Simulation summary

crystal; symmetry; system; theory; remark; result; lab value
bcc Fe; Im-3m, No. 229; (001) facet, film thickness 21.2 Å; DFT-PBE; -; "nearest-neighbor distance averaged over all atoms 2.448 Å; film thickness (nucleus to nucleus) 19.86 Å; minimum atomic pair distance r_min 2.437 Å"; -
GeSb2SeTe3; -; V_Sb[0] (next to 3 Se and 3 Te) in a sheet, 28-atom simulation cell, with respect to the elemental phases; DFT-PBEsol; -; energy of formation 0.72 eV; -
MnCu5; P2/m; (001) surface, 12.7 Å film; LDA (VWN); -; magnetization M 0.61 Bohr magnetons per atom; -
TiZrSr2O6; I4/m, No. 87; (100) facet, film thickness 11.2 Å; DFT-PBEsol; -; theoretical band-gap energy 3.02 eV; -
Ta6Ni16Si7; Fm-3m; Bi substituting for Si (site 1 of 2), 1 in 7; DFT-PBE; -; electronic density of states near the Fermi level (within about 0.4 eV) 0.719 states/eV per atom; -
Cd2ZnMg3Te6; Cm, No. 8; (010) facet, film thickness 6.8 Å; DFT-r2SCAN; -; electron affinity (EA) 3.31 eV; -
Bi-I; -; (11-20) facet, film thickness 11.5 Å; DFT-PBE; -; "nearest-neighbor distance averaged over all atoms 3.005 Å; film thickness (nucleus to nucleus) 8.799 Å; minimum atomic pair distance r_min 2.915 Å"; -
SrTiO3; Pm; Fe substituting for Ti, 1 in 6; DFT-PBE; -; substitution energy 6.32 eV; -
Re3S4Cl; P-1, No. 2; 2D sheet, 2 ML; PBE+D3(BJ); -; "nearest-neighbor distance averaged over all atoms 2.377 Å; vertical height h between the lowest and highest atoms 15.88 Å; average interlayer distance d 7.983 Å"; -
NbC; I4/mmm; under +0.75% of biaxial strain in the (001) plane; DFT-PBE; -; electronic density of states near the Fermi level (within about 0.4 eV) 0.379 states/eV per atom; -
GaIn3Se3S; -; 2D sheet; DFT-PBEsol; doubtful; IP 5.91 eV; -
WNbS2Te2; -; 2D sheet; DFT-PBE; -; work function Φ 5.59 eV; -
VTa5C6; C2/m, No. 12; (100) facet, film thickness 13.2 Å; DFT-PBEsol; doubtful: it includes the strain energy of another functional's geometry; surface energy γ 1.52 J/m2; -
zinc-blende ZnS; F-43m, No. 216; -; DFT-PBEsol; -; volume per atom 19.6 Å3/atom; volume 19.09 Å³/atom (diffraction)
baddeleyite TiO2; -; (001) facet, film thickness 7.5 Å; DFT-PBE; -; "nearest-neighbor distance averaged over all atoms 1.838 Å; film thickness (nucleus to nucleus) 6.877 Å; minimum atomic pair distance r_min 1.788 Å"; -
ScYO3; Pnma, No. 62; -; DFT-PBE; -; volume per atom 12.5 Å3/atom; -
TlBS3; P21/c, No. 14; (010) facet, film thickness 5.9 Å; DFT-PBEsol; -; surface energy γ 0.08 J/m2; -
Ta2ZrC3; Pmmm, No. 47; C_i[0], calculated in a cell of 24 atoms; DFT-PBE; -; max. displacement of host atoms 0.609 Å; -
c-BP; -; (110) facet, film thickness 9.5 Å; DFT-PBE; -; IP 5.59 eV; -
alpha-GeSe; Pnma; sheet, 2 layers; HSE06@PBE; -; theoretical band-gap energy 1.41 eV; GeSe (Pnma): band gap 1.26 eV (nanostructure, 4 layers, diffuse reflectance)
ZnN4H8Br2; C2/m, No. 12; N_Br[0], 30-atom simulation cell, with respect to the elemental phases; DFT-PBEsol; -; energy of formation 5.99 eV; -
InGa3S4; P3m1; Zn substituting for Ga (site 2 of 3), 1 in 12; PBE+D3(BJ); doubtful: the moment doesn't fit the electron count, so bands are partly filled on this k-mesh; "theoretical largest eigenvalue gap in the neighborhood of the Fermi level 0.901 eV; theoretical energy separation between the highest filled and lowest empty states 0.000 eV"; -
antifluorite Mg2Ge; Fm-3m; -; DFT-PBEsol; doubtful: the gap is so narrow that the bands may be crossed or inverted; theoretical band-gap energy 0.08 eV; band gap 0.55 eV (cubic)
willemite-II Si3N4; I-43d; Ga substituting for Si, 1 in 12; DFT-PBE; -; substitution energy 2.98 eV; -